First-principles data

MnIr8 [I4/mmm, No. 139] was studied in LDA, where its net magnetization equals 0.1 μB per atom. MoCu8 [I4/mmm] was studied in r²SCAN, where its D_calc equals 9.187 g/cc, its ⟨d_NN⟩ equals 2.475 Å, its a equals 9.174 Å, its c equals 2.596 Å and its average distance from the Cu site to its 12 nearest neighbors equals 2.611 Å. Within HSE06+D3, C20H18 [C2, No. 5] is found to have an a of 11.95 Å, a b of 4.547 Å, a c of 13.43 Å, a D_calc of 1.263 g/cc, a ⟨d_NN⟩ of 1.116 Å and a β angle of the conventional unit cell of 111.3 °. In experiments on it, a = 12.057, b = 4.742, c = 13.08 Å (single crystal, 130 K, single-crystal X-ray diffraction, on the paper's own axes). Within GFN1-xTB (tight binding), W4S2Se5Te [P3m1, No. 156] is found to have a B_0 of 63 GPa. NiAlAsSe [R3m, No. 160] (in the ZnAlAsSe lattice) was studied in GGA-PBEsol, where its ⟨d_NN⟩ equals 2.414 Å and its average distance from the Ni site to its 4 nearest neighbors equals 2.393 Å. AgMnTiS4 [Imma, No. 74] was studied in MACE-MPA-0 (machine-learned potential), where its heat of formation equals -0.8 eV atom⁻¹. C24H14N2O2Se2 [P21/c] was studied in revTPSS (remark: doubtful: it includes the strain energy of another functional's geometry), where its heat of formation equals 0.0 eV atom⁻¹. Sr2FeTaO6 [P4/mmm] was studied in GGA-PBEsol, where its heat of formation equals -2.7 eV atom⁻¹. CaSnO3 [R-3] (-4.5% biaxial strain in the (0001) plane, other dimensions held) was studied in TPSSh, where its calculated electronic band gap equals 5.0 eV. In the lab, unstrained CaSnO3 (R-3) shows a band gap of 4.4 eV (powder, optical absorption). Within r²SCAN, Be3CdZn3S7 [R3m, No. 160] is found to have a heat of formation of -1.0 eV atom⁻¹. LaCeCu2Ge2 [P-6m2] (on the lattice of LaCeCu2Si2) was studied in GGA-PBEsol, where its ⟨d_NN⟩ equals 2.632 Å and its average distance from the Ge site to its 3 nearest neighbors equals 2.400 Å. BiTe [F-43m, No. 216] was studied in HSE12 (remark: doubtful: it includes the strain energy of another functional's geometry), where its energy difference ΔE vs. the rock salt (B1) structure equals 320.0 meV per atom. Hf4ZrS6Se4 [P3m1] (at 1 GPa) was studied in r²SCAN, where its electron effective mass equals 0.60 m0. Within LDA, Al5SiS4 [I4/m, No. 87] (pressure: 4 GPa) is found to have an atomic volume of 16 Å3/atom. Al2SnO5 [Pnnm] was studied in SCAN (remark: doubtful: it includes the strain energy of another functional's geometry), where its heat of formation equals -2.6 eV atom⁻¹. Within MS1, Hf6CrSn2 [P-62m, No. 189] ((10-10)-plane biaxial strain: +3.6%) is found to have an atomic volume of 21 Å3/atom. Within r²SCAN, NaLi2AcBi2 [P-3m1, No. 164] is found to have an a of 4.879 Å, a c of 7.946 Å, a D_calc of 6.911 g/cc and a ⟨d_NN⟩ of 3.032 Å. Within GGA-PBEsol, BaLi2SiS3Se [P1, No. 1] (remark: doubtful: it relaxed to a cell whose proportions differ from the given one's by over 8%) is found to have an atomic volume of 22 Å3/atom. Within AM05, ZnLi7 [Fm-3m, No. 225] is found to have an atomic volume of 17 Å3/atom. LaLuO3 [P3m1, No. 156] was studied in r²SCAN, where its electron effective mass equals 1.15 m0. Within r2SCAN+D3(BJ), MgSc2S4 [R-3m, No. 166] is found to have a direction-averaged hole mass m_h (harmonic mean) of 1.758 m0, a VRH shear modulus G of 10.89 GPa, a VRH-averaged elastic modulus E of 29.97 GPa, a C11 of 75.37 GPa and a C12 of 40.89 GPa. Within AK13, KBaP [F-43m, No. 216] ((110) biaxial strain, ε_∥ = +2.4%, ε_⊥ = 0) (remark: doubtful) is found to have an electron effective mass of 1.43 m0. Ti2WAl2 [C2/m, No. 12] (pressure: 15 GPa) was studied in PET-OMat-S (machine-learned potential), where its atomic volume equals 15 Å3/atom. Within r2SCAN+D3(BJ), GeH2Br2 [C2/c, No. 15] is found to have an electron effective mass of 0.61 m0.